1. α-Cd3P2 (space group P42/nmc): DFT (LDA) unit-cell parameter a 8.601 Å, c 12.087 Å [experiment: a = 8.76, c = 12.3 Å (Zn3P2 type)]
2. cubic TiC: optB86b-vdW C33 542 GPa, C44 171 GPa, C66 171 GPa [experiment: C44 = 175 GPa (NaCl structure)]
3. monoclinic AuSe (space group C2/m): r²SCANh calculated energy gap 0.7 eV [experiment: band gap = 0.7 eV (β, bulk)]
4. monoclinic LiN3 (space group C2/m): HSEsol volume 10 Å³ per atom
5. half-Heusler TiPtSn (space group F-43m): SCAN E_f -1.1 eV per atom
6. cubic Co3O4: AM05 volume 9 Å³ per atom [experiment: volume = 9.37 Å³/atom (diffraction)]
7. Y5Si3 (space group P63/mcm): optB86b-vdW unit-cell parameter a 8.415 Å, c 6.325 Å [experiment: a = 8.409, c = 6.342 Å (polycrystal, powder X-ray diffraction)]
8. orthorhombic BaMgF4 (space group Cmc21): r²SCAN+rVV10 volume 14 Å³ per atom [experiment: volume = 14.47 Å³/atom (150 K, diffraction)]
9. half-Heusler HfNiSn: LAK bulk modulus 122 GPa
10. tetragonal Zn3P2S8 (space group P-4n2): DFT-PBE E_f -0.5 eV per atom
11. CsYHgSe3 (space group Cmcm): HSE06, corrected for spin-orbit coupling E_f -1.4 eV per atom
12. orthorhombic Tm2ZnS4 (space group Pnma): HSEsol unit-cell parameter a 13.195 Å, lattice parameter b 7.690 Å, c 6.215 Å [experiment: a = 13.308, b = 7.769, c = 6.285 Å (diffraction, on the paper's own axes)]